First-principles data

Cs2VSe3 in C2/m, (20-1) surface
functional: r2SCAN meta-GGA
surface formation energy: 0.16 J m⁻²

Ni<sub>3</sub>CoSi<sub>8</sub> in C2/m, no. 12
functional: DFT (PBEsol)
bulk resistivity at room temperature: 10.8 μΩ·cm

(103)-oriented Be<sub>4</sub>Cu<sub>3</sub>Pt surface in I4/mmm, no. 139
functional: r2SCAN meta-GGA
work function φ: 4.54 eV

SnBaGeSbAs in Pm, no. 6
functional: HSE06 hybrid DFT
computed bandgap: 0.29 eV

Ag3Cd2In in P-3m1
functional: r2SCAN, from the Fermi surface
average plasma frequency: 7.95 eV

MoNaO<sub>2</sub> in P-1, no. 2
functional: r2SCAN meta-GGA
volumetric mass density: 5.93 g cm⁻³
energy above the convex hull of competing phases: 15 meV atom⁻¹
crystal binding energy relative to isolated atoms: 5.04 eV per atom

Bi2GeO5 in Cmc21
functional: HSE06 with spin-orbit coupling
E<sub>g</sub> (HSE06+SOC): 3.48 eV
valence-band-edge spin splitting calculated with HSE06: 0.000 meV
linear spin-splitting coefficient at the valence band maximum (HSE06): 0.09 eV Å
HSE06 Rashba fraction of the VBM spin texture: 69 %
HSE06 share of the spin texture along one axis near the VBM: 96 %
overall single-axis fraction of the VBM spin texture (HSE06): 96 %
expt.: Bi2GeO5 (orthorhombic, Cmc21): optical gap 3.35 eV (powder, nanostructure, from absorption edge near 370 nm, nanosheet microflowers, UV-vis diffuse reflectance)

(101)-oriented KTeO<sub>3</sub> surface in I4, no. 79
functional: r2SCAN meta-GGA
remark: perhaps lowered by a distortion
surface formation energy: 0.43 J m⁻²

NaCoPtO4 in Imma, (011) surface, no spin
functional: r2SCAN meta-GGA
surface formation energy: 1.56 J m⁻²

Ta<sub>2</sub>SmLaO<sub>8</sub> in C2, no. 5
functional: r2SCAN meta-GGA
E<sub>form</sub>: -3.52 eV per atom

Ba<sub>3</sub>SiO<sub>5</sub> (tribarium silicate) in I4/mcm, no. 140, temperature: 300
functional: Boltzmann equation in PET-MAD, on a structure that the potential relaxed and DFT didn't
average lattice thermal conductivity at 300 K from the Boltzmann transport equation with a machine-learned potential: 1.92 W/(m·K)
MLIP-BTE lattice thermal conductivity κ<sub>L</sub> in the best-conducting direction at 300 K: 2.03 W/(m·K)
lowest directional lattice thermal conductivity at 300 K from the Boltzmann transport equation with a machine-learning interatomic potential: 1.71 W/(m·K)
ratio of maximum to minimum directional lattice thermal conductivity at 300 K from the Boltzmann transport equation with a machine learning interatomic potential: 1.18
isotopically pure mean κ<sub>L</sub> at 300 K (MLIP, BTE): 1.93 W/(m·K)
phonon ⟨Γ/ω⟩ at 300 K (MLIP, BTE): 4.56 %

Cu<sub>5</sub>Cs<sub>3</sub>O<sub>4</sub> in C2/m, no. 12
functional: r2SCAN meta-GGA
volumetric mass density: 4.29 g cm⁻³
energy above the convex hull of competing phases: 54 meV atom⁻¹
crystal binding energy relative to isolated atoms: 3.64 eV per atom

Rh2O3(II)-type indium oxide
functional: r2SCANh
E<sub>form</sub>: -1.81 eV per atom
expt.: In2O3 (Ia-3): formation enthalpy -930.9 kJ/mol (298 K)

ScCuSi2As4 in I-4, (103) surface
functional: r2SCAN meta-GGA
remark: may be polar
surface formation energy: 0.75 J m⁻²

InSn2SbO8 in C2/m
functional: r2SCAN meta-GGA
net magnetization: 0.00 μB/atom

ZnAs2Cl2 in R-3m
functional: Meep, on r2SCAN with the gap of HSE06
wire-grid polarizer extinction ratio at 193 nm: 33.3 dB
transmission of the wire grid at 193 nm: 27 %

Mg<sub>12</sub>Se<sub>2</sub>S<sub>21</sub> in P3, no. 143, temperature: 300
functional: Boltzmann equation in the hybrid HSE06
HSE06-BTE ⟨κ<sub>l</sub>⟩ at 300 K: 1.45 W/(m·K)
HSE06-BTE phonon thermal conductivity at 300 K, minimised over all directions: 1.41 W/(m·K)
κ<sub>L</sub> anisotropy (max/min) at 300 K from the HSE06 phonon BTE: 1.09
average fractional linewidth Γ/ω at T = 300 K from the HSE06 phonon BTE: 3.08 %
relative coherence contribution to the lattice thermal conductivity at 300 K (BTE, HSE06): 45.79 %

GaRh3O6 in R3, temperature: 300
functional: r2SCAN meta-GGA
lattice thermal conductivity κ<sub>L</sub> in the c direction at 300 K from the phonon BTE with the r2SCAN functional: 29.47 W/(m·K)

(010)-oriented ZrHfO surface in P2<sub>1</sub>/c, no. 14
functional: r2SCAN meta-GGA
work function φ: 4.12 eV

VMg<sub>3</sub>S<sub>4</sub> in P-6m2, no. 187
functional: Boltzmann equation in r2SCAN+rVV10
Wigner coherence term as a fraction of the total lattice thermal conductivity at 300 K (r2SCAN, Boltzmann transport): 9.00 %
average relative linewidth ⟨Γ/ω⟩ at 300 K from the r2SCAN phonon Boltzmann equation: 1.00 %

WBeN<sub>2</sub> in P6<sub>3</sub>mc, no. 186
functional: r2SCAN+rVV10
G: 197 GPa
Young modulus: 488 GPa

GaPdLi<sub>2</sub> in F-43m, no. 216
functional: phonons alone in r2SCAN, at 300 K
electron MFP at 300 K from r²SCAN: 9.9 nm

MnGeO<sub>4</sub> in P2<sub>1</sub>/c, no. 14
functional: HSE06 hybrid DFT
computed E<sub>g</sub> (direct): 2.66 eV
computed electronic band gap E<sub>g</sub> with SOC included: 2.66 eV

HfPtSb in F-43m
functional: r2SCAN+rVV10
G: 6 GPa
Young modulus: 18 GPa

Ga<sub>2</sub>NiCu<sub>5</sub>S<sub>8</sub> in Imm2, no. 44
functional: r2SCAN meta-GGA
largest site-resolved magnetic moment: 0.80 Bohr magnetons
net magnetization: 0.00 T
abs(P(E<sub>F</sub>)): 0.00 %
magnetic energy difference ΔE = E<sub>other</sub> − E<sub>FM</sub> (lowest-energy other order): -36 meV per magnetic atom

CuBO<sub>2</sub> in I-42d, no. 122
functional: r2SCAN meta-GGA
G: 80 GPa
Young modulus: 214 GPa

LaS (lanthanum monosulfide) in P6<sub>3</sub>/mmc, no. 194
functional: r2SCAN meta-GGA
V/N: 26.3 Å3/atom
expt.: LaS (Fm-3m): volume 24.24 Å³/atom (diffraction)

marcasite iron disulfide in Pnnm, no. 58
functional: HSE06 hybrid DFT
300 K lattice thermal conductivity (LTC) along a from the Peierls–Boltzmann equation using HSE06: 67.59 W/(m·K)
b-axis lattice thermal conductivity at 300 K (HSE06, phonon BTE): 72.53 W/(m·K)
BTE-predicted c-direction phonon thermal conductivity κ<sub>ph</sub> at 300 K in HSE06: 91.92 W/(m·K)
thermal-conductivity-weighted median phonon mean free path at 300 K from HSE06 BTE calculations: 78.8 nm
directionally averaged lattice thermal conductivity κ<sub>L</sub> of the isotopically pure crystal at 300 K from the HSE06 phonon BTE: 85.44 W/(m·K)
fraction of the scattering of heat-carrying phonons arising from four-phonon (4ph) processes in an HSE06 Boltzmann transport calculation at 300 K: 3.8 %
expt.: FeS2 (Pa-3): thermal conductivity 48 W/(m K) (300 K, steady-state longitudinal heat flow), thermal conductivity 47.8 W/(m K) (single crystal, 295 K)

(110)-oriented W<sub>2</sub>GeSi<sub>3</sub> surface in P4mm, no. 99
functional: r2SCAN meta-GGA
work function φ: 4.29 eV

LiTi2N3 in C2/m
functional: r2SCAN meta-GGA
G: 164.7 GPa
Young modulus: 392 GPa

Fe<sub>4</sub>VTiSi<sub>2</sub> in R-3m, no. 166, no spin
functional: r2SCAN meta-GGA
G: 113 GPa
Young modulus: 296 GPa

AlMg<sub>2</sub>BiTe<sub>2</sub> in P3m1, no. 156, start: r²SCAN, carriers: holes
functional: G0W0@r2SCAN, with spin-orbit coupling where it matters, at 300 K
m*<sub>DOS</sub> (holes, G0W0): 0.45 m0